Simulation summary

DFT (LDA) gives carbon diselenide (CSe₂) (P-3m1, #164) an atomic volume of 16 Å3/atom.

optPBE-vdW gives B1 beryllium oxide an atomic volume of 6 Å3/atom. Measurements on BeO (P63mc) find a volume of 6.90 Å³/atom (diffraction).

DFT-PBEsol gives the Nb-Ru compound NbRu₃ (I4/mmm, #139) (uniaxially strained by -3.6% along [001]) an atomic volume of 14 Å3/atom.

DFT-PBEsol gives the Nb-Fe-Pd compound Nb₆FePd (Pm-3, #200) an atomic volume of 16 Å3/atom.

MACE-MPA-0+D3(BJ) (machine-learned potential) predicts that the lithium manganese oxide Li₁₄Mn₂O₉ (P-3, #147) has an atomic volume of 9 Å3/atom.

r²SCAN+SOC gives MgZnGe (P63/mmc) an atomic volume of 19 Å3/atom.

MACE-MPA-0 (machine-learned potential) predicts that V₂Mn₄GeSi (P4/mmm, #123) (ordered P4/mmm structure with 33% unlike-atom pairs) has an atomic volume of 12 Å3/atom.

PET-MAD-S 1.6 (machine-learned potential) predicts that Al₄B₃P₃As₄ (R3m, #160) has an atomic volume of 18 Å3/atom.

DFT-PBEsol predicts that the Ta-Ni compound Ta₇Ni (Im-3m, #229) ((110) biaxial strain, ε = +1.5%) has an atomic volume of 17 Å3/atom.

SevenNet-l3i5 (machine-learned potential) predicts that the tungsten palladium nickel germanide WPd₂NiGe₂ (P-4m2, #115) (under 3 GPa) has an atomic volume of 15 Å3/atom.

HSE06+D3(BJ) predicts that H₅NCl₂ (Imm2, #44) has an atomic volume of 14 Å3/atom.

PET-OMat-S (machine-learned potential) gives SrCdGe₂As₄ (P1, #1) an atomic volume of 27 Å3/atom.

hybrid DFT (HSE06) gives CaMgSi₂P₄ (I-4, #82) an atomic volume of 21 Å3/atom.

SevenNet-l3i5 (machine-learned potential) predicts that SnB₂VO₆ (R-3, #148) has an atomic volume of 11 Å3/atom.

SevenNet-0 (machine-learned potential) gives InGa₆Sb₅As₂ (R3m, #160) ((0001) biaxial strain, ε = -3%) an atomic volume of 28 Å3/atom.

r²SCAN+SOC gives Nb6AgHg3 (Amm2) an atomic volume of 19 Å3/atom.

DFT-PBEsol predicts that the Fe-Mn-Pd compound Fe₂MnPd (Fm-3m, #225) has an atomic volume of 12 Å3/atom.

CHGNet 0.3.0 (machine-learned potential) predicts that the Zr-Pt-Al compound ZrPtAl (P-62m, #189) (uniaxially strained by -2% along [1-100]) has an atomic volume of 18 Å3/atom.

MACE-MPA-0 (machine-learned potential) predicts that Mg₄Ir₃RhPt₄Zn₄ (P-43m, #215) has an atomic volume of 15 Å3/atom.

DFT (r2SCAN) gives the Nb-V-Mn compound Nb₂VMn₃ (P6₃/mmc, #194) (ferromagnetic alignment) (remark: doubtful) an atomic volume of 14 Å3/atom.

DFT-PBEsol predicts that TiV3Mn8 (P-4m2) has an atomic volume of 12 Å3/atom.

PET-OMat-S (machine-learned potential) gives the Ni-Pt-Cu-Al compound Ni₂PtCu₄Al₃ (P3m1, #156) an atomic volume of 14 Å3/atom.

HSE06+D3 gives C₁₈H₁₆Cl₂N₄Pd (P-1, #2) (under 2 GPa) an atomic volume of 9 Å3/atom. Experiment gives C18H16Cl2N4Pd (P-1) at ambient pressure a volume of 10.46 Å³/atom (100 K, diffraction).

DFT (r2SCAN) gives the Cu-In-Sn compound CuInSn (P4₂/mmc, #131) an atomic volume of 21 Å3/atom.

DFT-PBEsol gives Sc4As2SbSe (P2/m) (+2.4% biaxial strain in the (001) plane) an atomic volume of 21 Å3/atom.

SevenNet-l3i5 (machine-learned potential) gives the barium niobium oxide Ba₄Nb₂O₉ (P6₃/m, #176) an atomic volume of 18 Å3/atom.

DFT (r2SCAN) gives BeCd₃SeTe₃ (Amm2, #38) an atomic volume of 30 Å3/atom.

DFT (r2SCAN) predicts that the W-Mn-Pd compound WMnPd₄ (P4/mmm, #123) (remark: not the ground state) has an atomic volume of 15 Å3/atom.

MACE-MPA-0+D3(BJ) (machine-learned potential) gives ZrW2O8 (P-3m1) an atomic volume of 18 Å3/atom. In experiments on ZrW2O8 (P213), the volume is 17.44 Å³/atom (diffraction).

DFT (r2SCAN) predicts that the Cu-Ir-In compound Cu₃IrIn₈ (Pm-3m, #221) (under 3 GPa) has an atomic volume of 20 Å3/atom.

DFT (r2SCAN) predicts that CaAgAuSiTe₃Se (P1, #1) has an atomic volume of 30 Å3/atom.

DFT-PBEsol predicts that the hafnium palladium silicide HfPdSi (Pnma, #62) ((001) biaxial strain, ε = -1.5%) has an atomic volume of 16 Å3/atom. As measured, unstrained HfPdSi (Pnma) has a volume of 16.05 Å³/atom (diffraction).